DFT results

Task: estimate the Stillinger-Weber (force field) result for tetragonal Zn₃S₂Se (I4̄m2, no. 119) (-1.5% (001) biaxial strain).
Answer: volume 20.6 Å3/atom

Task: estimate the MACE-MPA-0 (machine-learned potential) result for monoclinic MgZnO₂ (C2/m, no. 12).
Answer: volume 9.9 Å3/atom

Task: estimate the PBE+U result for trirutile CoTa₂O₆.
Answer: volume 11.8 Å3/atom
Measurements on CoTa2O6 (P42/mnm) find a volume of 11.43 Å³/atom (diffraction).

Q: What does r²SCAN give for hexagonal InGaO3 (P63/mmc)?
A: The volume is 11.6 Å3/atom.
Measurements on it find a volume of 11.42 Å³/atom (diffraction).

Q: What does PET-OMat-S (machine-learned potential) give for Sr2CoTeO6 (I4/m)?
A: The volume is 13.0 Å3/atom.

Q: What does MACE-MPA-0 (machine-learned potential) give for monoclinic SnGeSi₂O₈ (C2, no. 5) (+1.2% (001) biaxial strain)?
A: The volume is 17.1 Å3/atom.

Q: What does LDA give for ottemannite Sn2S3 (Pnma) (+3% biaxial strain in the (010) plane)?
A: The volume is 23.1 Å3/atom.
Experimentally, unstrained Sn2S3 (Pnma) has a volume of 23.34 Å³/atom (diffraction).

Task: estimate the PBEsol result for YSc2In2N5 (R-3m) (-0.8% biaxial strain in the (0001) plane).
Answer: volume 12.2 Å3/atom

Task: estimate the r²SCAN result for Sn6S3SeTe2 (C2/m).
Answer: volume 27.7 Å3/atom

Q: What does LDA give for MgZnGe2O6 (R3)?
A: The volume is 9.6 Å3/atom.

Q: What does r²SCAN give for rhombohedral HfSiC₂ (R3m, no. 160)?
A: The volume is 13.1 Å3/atom.

Task: estimate the PET-MAD-S 1.6 (machine-learned potential) result for orthorhombic Al₄P₂AsSb (Pmm2, no. 25).
Answer: volume 23.2 Å3/atom